Formula; Space group; Theory; Bulk modulus under hydrostatic loading [GPa]; lab value
Mo3Co3N; Fd-3m; r2SCAN; 258; bulk modulus = 350 GPa (powder, X-ray diffraction in a diamond anvil cell)
trigonal HfTiN; P3m1; r2SCAN; 174; -
In3Ta3O6(BO3)2; P-62m; r2SCAN; 173; -
monoclinic Ba3PS; P2_1/m; r²SCAN+rVV10; 22.4; -
monoclinic LaY3Ru; Cm; r2SCAN; 35.5; -
rhombohedral RhSn4S8; R-3m; r2SCAN; 56.6; -
VAsO2; C2/m; r²SCAN+U; 126; -
orthorhombic La2Hf2O7; Cmc2_1; r2SCAN; 106; -